Computed values

CoFeTe4 (P2/m), 2D sheet, number of layers: 1; r2SCAN (remark: doubtful: it includes the strain energy of another functional's geometry); formation energy: -0.04 eV/atom
tungsten silicide (Cmcm); PET-OMAD-S (machine-learned potential); volume: 13.5 Å³/atom; vs observed: WSi2 (I4/mmm): volume = 13.48 Å³/atom (diffraction)
Ti$_5$Nb$_2$C$_6$N (P1); optB86b-vdW; density of states within about 0.4 eV of the Fermi level: 0.295 states/eV per atom
AuCu14Al (Amm2); HSE06; density of states within about 0.4 eV of the Fermi level: 0.230 states/eV per atom
Mg3Zr2 (R-3m), (0001) surface, 12.9 Å film; PET-MAD-S 1.6 (machine-learned potential); surface energy: 1.90 J/m2
CuInSbS4 (Imma); PET-OMat-S (machine-learned potential); volume: 21.8 Å³/atom
Zr2N2S (P-3m1), O substituting for N, 1 in 12; HSE06; calculated gap between filled and empty levels: 0.000 eV
Ti$_6$GaC (R$\bar{3}$), substitutional nitrogen impurity at the carbon site (NC), substituted fraction x = 1/4; HSEsol; density of states within about 0.4 eV of the Fermi level: 0.571 states/eV per atom
VNi$_3$ (Pmmn); HSE12s; density of states within about 0.2 eV of the Fermi level: 0.493 states/eV per atom
Mg3TiRh4 (P4/mmm), Pd substituting for Rh, 1 in 16; r2SCAN; density of states within about 0.4 eV of the Fermi level: 0.355 states/eV per atom
sodium metagallate (010) surface (Pna2$_1$), 7.2 Å thin film; HSE03; calculated smallest direct gap: 3.805 eV
NaScIn$_2$Cl$_6$ (R3), neutral native indium interstitial (In$_{i}$), 30-atom simulation cell, with respect to the elemental phases; HSE06 (remark: doubtful: it includes the strain energy of another functional's geometry); formation energy: 1.97 eV